Simulation summary

Formula  Space group  Case  Theory  Remark  Computed smallest direct gap [eV]  expt.
BaSrZr2O6  Fm-3m  lattice fixed to that of BaSrTi2O6  GGA-PBEsol  -  3.415  -
CuSbOSe  R3m  -  PBE+D4  -  0.955  -
ordered Ge0.25Si0.75O2  C2/m  under biaxial strain of -1% in the (100) plane  HSE06@PBE  -  6.134  -
Ga2ScAlO6  P1  under biaxial strain of +1.5% in the (100) plane  PBE0+D3(BJ)-ATM  -  5.705  -
TiPtS2Se2  P2/m  -  GW (G0W0@PBE)  doubtful: the step to a band edge, which was taken from another method's bands, may not hold here  0.966  -
AlN  Fm-3m  under biaxial strain of -2% in the (001) plane  GW (G0W0@LDA)  -  7.184  AlN (F-43m): smallest direct gap = 5.93 eV (film, spectroscopic ellipsometry)
InAlSe3  R-3c  at a pressure of 6 GPa  mBJ  -  0.938  -
ordered Cd0.75Hg0.25S  P3m1  lattice fixed to that of Cd3HgSe4  B3PW91  -  1.435  -
BaAl2ZrO6  I-42m  -  HSE06@PBE  -  4.791  -
GaAlPSb  Pmm2  -  HSEsol  doubtful: the step to a band edge, which was taken from another method's bands, may not hold here  1.018  -
ordered Sn0.5Ge0.5O2  F-43m  -  PBE0  -  4.439  -
Y3ScO6  R3  -  GGA-PBE  -  4.706  -
CdGeNP  P3m1  on the lattice of CdGeNAs  LAK  -  0.720  -
GeSi3  P3m1  at 0.5 GPa  GW (G0W0@LDA)  -  1.158  -
vacancy-ordered double perovskite Rb2PdI6  -  +3% uniaxial deformation along [111], cell otherwise fixed  HSE06+D3(BJ)  -  0.492  -
ZnO  P63/mmc  -  r2SCAN+D3(BJ)  -  1.087  ZnO (P63mc): band gap = 3.2 eV (300 K)
alpha-cristobalite SiO2  -  (001)-plane biaxial strain: +3.6%, cell clamped out of plane  HSEsol  -  7.195  unstrained SiO2 (P42/mnm): optical gap = 8.75 eV (single crystal, 290 K, optical absorption threshold)
LaYBr3Cl3  P-6  -  HSE06@PBE  -  5.680  -
ilmenite-type ZnSnO3  R-3  at 4.5 GPa  LDA (VWN)  -  1.664  ZnSnO3 (R-3) at ambient pressure: band gap = 3.7 eV (powder, optical absorption)
GaPN2O  Cm  under biaxial strain of +1.5% in the (001) plane  HSE06@PBE  -  5.081  -
wurtzite BAs  P63mc  -  GFN1-xTB (tight binding)  -  2.583  BAs (F-43m): smallest direct gap = 4.12 eV (298 K, ellipsometry)
In4AsSb3  P-4m2  at 3 GPa  HSE  -  0.152  -
Pb5SeTe4  I4/mmm  -  HSE  -  0.943  -
SnMgO2  P4mm  -  rev-vdW-DF2  -  1.800  -
BiAlO3  P63/mmc  -  r²SCAN  -  2.015  -
ordered Ga0.5Al0.5As  P3m1  lattice fixed to that of GaAlP2  GGA-PBE  -  1.182  -
ZrSiO4  F-43m  -  HSEsol  -  6.482  -
BiSbS3  -  two-dimensional structure  HSE  -  1.686  -
NaCl-type YbSe  -  under biaxial strain of +3% in the (001) plane  HSE  4f levels left out  3.670  -
CsSnI2Br perovskite  P4/mmm  +1.5% uniaxial deformation along [100], cell otherwise fixed  PBE+D3  -  0.155  CsSnI2Br (alloy, Pm-3m): band gap = 1.41 eV (film, 295 K, diffuse reflectance)
Mg3Zn2O5  R-3m  -1.5% biaxial strain in the (0001) plane  GGA-PBE  -  2.322  -
ZrSiC2  R3m  under biaxial strain of +3.6% in the (0001) plane  GW (G0W0@PBE)  -  1.539  -